First-principles data

| Crystal | Space group | Case | Theory | Result | experimental value |
|---|---|---|---|---|---|
| MnCoNi2 | Pmm2 | -4.5% biaxial strain in the (001) plane | DFT (PBEsol) | a-axis length 3.321 angstrom; b 3.338 angstrom; c-axis lattice parameter 10.92 angstrom; mass density 9.511 g/cc; mean NN distance 2.355 angstrom; shortest Ni–neighbor distance in the first coordination shell 2.355 angstrom | - |
| Al3NP2 | C222, #21 | uniaxially strained by +1% along [100] | DFT (PBEsol) | a-axis length 5.144 angstrom; b 15.12 angstrom; c-axis lattice parameter 5.091 angstrom; mass density 2.633 g/cc; mean NN distance 2.097 angstrom; shortest P–neighbor distance in the first coordination shell 2.301 angstrom | - |
| Zr2NiP2 | P63/mmc, #194 | - | DFT (PBE) | a-axis length 3.775 angstrom; c-axis lattice parameter 13.06 angstrom | a = 3.772, c = 12.886 Å (hexagonal Zr2NiP2 type, 300 K, powder XRD) |
| AlB3N2P2 | P3m1, #156 | pressurized to 1 GPa | PBE+D3(BJ) | a-axis length 2.697 angstrom; c-axis lattice parameter 12.22 angstrom; mass density 3.224 g/cc; mean NN distance 1.730 angstrom; shortest B–neighbor distance in the first coordination shell 1.545 angstrom; largest B–ligand distance in the first coordination shell 1.638 angstrom | - |
| TiWO5 | Amm2, #38 | - | DFT (PBEsol) | a-axis length 3.760 angstrom; b 3.801 angstrom; c-axis lattice parameter 12.67 angstrom; mass density 5.715 g/cc; mean NN distance 1.883 angstrom | - |
| HfSnSe3Te | Cm | +2% biaxial strain in the (100) plane | PBE+D3(BJ) | a-axis length 14.04 angstrom; b 3.816 angstrom; c-axis lattice parameter 7.033 angstrom; mass density 6.713 g/cc; mean NN distance 2.734 angstrom; shortest Hf–neighbor distance in the first coordination shell 2.664 angstrom | - |
| AgTlTeO3 | Iba2 | - | rev-vdW-DF2 | a-axis length 11.15 angstrom; b 15.02 angstrom; c-axis lattice parameter 5.084 angstrom; mass density 7.612 g/cc; mean NN distance 2.086 angstrom; shortest Te–neighbor distance in the first coordination shell 1.906 angstrom | a = 10.745 Å (single crystal, single-crystal X-ray diffraction, on the paper's own axes) |
| zinc-blende CdS | F-43m | - | DFT (PBE) | a-axis length 5.927 angstrom; mass density 4.610 g/cc; mean NN distance 2.566 angstrom; shortest S–neighbor distance in the first coordination shell 2.566 angstrom; largest S–ligand distance in the first coordination shell 2.566 angstrom | a = 5.818 Å (β (cubic)), density 4.82 g/cm³ (cubic) |
| Zr2Ni | I4/mcm, #140 | pressurized to 4 GPa | DFT (PBEsol) | a-axis length 6.368 angstrom; c-axis lattice parameter 5.085 angstrom; mass density 7.768 g/cc; mean NN distance 2.649 angstrom; shortest Zr–neighbor distance in the first coordination shell 2.703 angstrom; largest Zr–ligand distance in the first coordination shell 3.373 angstrom | Zr2Ni (I4/mcm) at ambient pressure: density 7.234 g/cm³ (single crystal, 293 K); Zr2Ni (CuAl2 type, I4/mcm) at ambient pressure: a = 6.47, c = 5.24 Å (X-ray diffraction) |
| HfTa2NbN4 | Cmmm, #65 | - | DFT (PBE) | a-axis length 6.285 angstrom; b 8.887 angstrom; c-axis lattice parameter 3.150 angstrom; mass density 13.01 g/cc; mean NN distance 2.215 angstrom; shortest Nb–neighbor distance in the first coordination shell 2.235 angstrom | - |
| ZrPtS2Se2 | P2/m, #10 | - | PBE+D3(BJ) | a-axis length 5.868 angstrom; b 3.683 angstrom; c-axis lattice parameter 5.923 angstrom; mass density 6.634 g/cc; mean NN distance 2.497 angstrom; interaxial angle β in the conventional cell 96.30 ° | - |
| MnFeNi6 | P4/mmm, #123 | under biaxial strain of -1.2% in the (001) plane | DFT (PBEsol) | a-axis length 3.457 angstrom; c-axis lattice parameter 7.097 angstrom; mass density 9.065 g/cc; mean NN distance 2.444 angstrom; shortest Mn–neighbor distance in the first coordination shell 2.444 angstrom; largest Mn–ligand distance in the first coordination shell 2.496 angstrom | - |
| WMoSe3Te | P3m1, #156 | uniaxially strained by -3% along [1-100] | rev-vdW-DF2 | a-axis length 3.290 angstrom; c-axis lattice parameter 26.78 angstrom; mass density 8.371 g/cc; mean NN distance 2.557 angstrom; shortest W–neighbor distance in the first coordination shell 2.529 angstrom; largest W–ligand distance in the first coordination shell 2.722 angstrom | - |
| TiPtSi | F-43m, #216 | - | DFT (PBEsol) | a-axis length 5.839 angstrom; mass density 9.041 g/cc; mean NN distance 2.529 angstrom | - |
| hexagonal BaTiO3 | - | uniaxially strained by +1% along [1-100] | DFT (PBE) | a-axis length 5.802 angstrom; c-axis lattice parameter 14.02 angstrom; mass density 5.720 g/cc; mean NN distance 2.155 angstrom; shortest Ti–neighbor distance in the first coordination shell 1.968 angstrom; largest Ti–ligand distance in the first coordination shell 2.016 angstrom | unstrained BaTiO3 (hexagonal, P63/mmc): a = 5.735, c = 14.05 Å, density 5.806 g/cm³ |
| Re2FeCu | Pmm2, #25 | uniaxially strained by -3.6% along [001] | DFT (PBE) | a-axis length 2.730 angstrom; b 4.291 angstrom; c-axis lattice parameter 4.514 angstrom; mass density 15.44 g/cc; mean NN distance 2.623 angstrom; shortest Cu–neighbor distance in the first coordination shell 2.620 angstrom | - |
| CdTi4P4S | I4/mmm, #139 | pressurized to 16 GPa | DFT (PBEsol) | a-axis length 8.176 angstrom; c-axis lattice parameter 4.817 angstrom; mass density 4.743 g/cc; mean NN distance 2.341 angstrom; shortest S–neighbor distance in the first coordination shell 2.408 angstrom; largest S–ligand distance in the first coordination shell 2.449 angstrom | - |
| Ru4Pt | P-3m1, #164 | under biaxial strain of -1% in the (0001) plane | DFT (r2SCAN) | a-axis length 2.689 angstrom; c-axis lattice parameter 21.97 angstrom; mass density 14.47 g/cc; mean NN distance 2.634 angstrom; shortest Pt–neighbor distance in the first coordination shell 2.689 angstrom; largest Pt–ligand distance in the first coordination shell 2.924 angstrom | - |
| Ir3Cu4Al5 | Cmm2, #35 | - | DFT (PBEsol) | a-axis length 4.582 angstrom; b 8.095 angstrom; c-axis lattice parameter 8.775 angstrom; mass density 9.854 g/cc; mean NN distance 2.416 angstrom | - |
| Sn2GeSi3N8 | Pm, #6 | uniaxially strained by +2.4% along [001] | DFT (r2SCAN) | a-axis length 7.864 angstrom; b 3.093 angstrom; c-axis lattice parameter 8.147 angstrom; mass density 4.791 g/cc; mean NN distance 1.814 angstrom; shortest N–neighbor distance in the first coordination shell 1.739 angstrom | - |
| Cd3ZnS4 | Pm, #6 | under biaxial strain of +0.5% in the (001) plane | DFT (PBEsol) | a-axis length 7.045 angstrom; b 4.042 angstrom; c-axis lattice parameter 13.36 angstrom; mass density 4.702 g/cc; mean NN distance 2.438 angstrom; shortest Cd–neighbor distance in the first coordination shell 2.498 angstrom | - |
| Sr2TiZrO6 | P4/mmm, #123 | pressurized to 6 GPa | DFT (PBEsol) | a-axis length 3.988 angstrom; c-axis lattice parameter 7.911 angstrom; mass density 5.414 g/cc; mean NN distance 2.111 angstrom; shortest Sr–neighbor distance in the first coordination shell 2.736 angstrom; largest Sr–ligand distance in the first coordination shell 2.883 angstrom | - |
| YBiTe2 | P3m1, #156 | - | PBE+D3(BJ) | a-axis length 4.254 angstrom; c-axis lattice parameter 24.83 angstrom; mass density 7.081 g/cc; mean NN distance 3.053 angstrom; shortest Te–neighbor distance in the first coordination shell 2.966 angstrom; largest Te–ligand distance in the first coordination shell 3.354 angstrom | - |
| La2AlLuO6 | Pm | +0.8% biaxial strain in the (001) plane | DFT (PBE) | a-axis length 5.910 angstrom; b 3.888 angstrom; c-axis lattice parameter 7.817 angstrom; mass density 5.688 g/cc; mean NN distance 2.033 angstrom; shortest La–neighbor distance in the first coordination shell 2.333 angstrom | - |
| In2Ga3P5 | R3m, #160 | pressurized to 4 GPa | DFT (PBEsol) | a-axis length 3.902 angstrom; c-axis lattice parameter 48.12 angstrom; mass density 4.661 g/cc; mean NN distance 2.365 angstrom; shortest In–neighbor distance in the first coordination shell 2.451 angstrom; largest In–ligand distance in the first coordination shell 2.499 angstrom | - |
| Nb5C2N3 | R-3m, #166 | under biaxial strain of +1.2% in the (0001) plane | DFT (PBEsol) | a-axis length 3.150 angstrom; c-axis lattice parameter 37.91 angstrom; mass density 8.115 g/cc; mean NN distance 2.198 angstrom; shortest C–neighbor distance in the first coordination shell 2.186 angstrom; largest C–ligand distance in the first coordination shell 2.187 angstrom | - |
| Hf2TiMoSi4 | Pmmm | at 9 GPa | DFT (PBE) | a-axis length 3.649 angstrom; b 4.444 angstrom; c-axis lattice parameter 7.457 angstrom; mass density 8.419 g/cc; mean NN distance 2.574 angstrom; shortest Si–neighbor distance in the first coordination shell 2.526 angstrom | - |
| Co3NiSi8 | R-3m | - | DFT (PBE) | a-axis length 3.794 angstrom; c-axis lattice parameter 37.26 angstrom; mass density 4.937 g/cc; mean NN distance 2.302 angstrom; shortest Si–neighbor distance in the first coordination shell 2.279 angstrom; largest Si–ligand distance in the first coordination shell 2.695 angstrom | - |
| SrAl2TiO6 | R32, #155 | - | DFT (PBEsol) | a-axis length 5.192 angstrom; c-axis lattice parameter 12.91 angstrom; mass density 4.719 g/cc; mean NN distance 1.907 angstrom | - |
| Ba3ZrTi2O9 | Pmm2, #25 | uniaxially strained by -0.8% along [010] | DFT (PBEsol) | a-axis length 4.061 angstrom; b 11.93 angstrom; c-axis lattice parameter 4.140 angstrom; mass density 6.150 g/cc; mean NN distance 2.110 angstrom; shortest Ti–neighbor distance in the first coordination shell 1.827 angstrom | - |
| TiPdGe | P-62m | -0.5% biaxial strain in the (0001) plane | DFT (PBE) | a-axis length 6.616 angstrom; c-axis lattice parameter 3.750 angstrom; mass density 7.950 g/cc; mean NN distance 2.576 angstrom; shortest Pd–neighbor distance in the first coordination shell 2.489 angstrom; largest Pd–ligand distance in the first coordination shell 2.539 angstrom | unstrained TiPdGe (P-62m): a = 6.603, c = 3.7 Å (X-ray diffraction) |
| Cd4TeSSe2 | P3m1 | -3% biaxial strain in the (0001) plane | DFT (PBEsol) | a-axis length 4.189 angstrom; c-axis lattice parameter 29.02 angstrom; mass density 5.778 g/cc; mean NN distance 2.587 angstrom; shortest Cd–neighbor distance in the first coordination shell 2.508 angstrom; largest Cd–ligand distance in the first coordination shell 2.786 angstrom | - |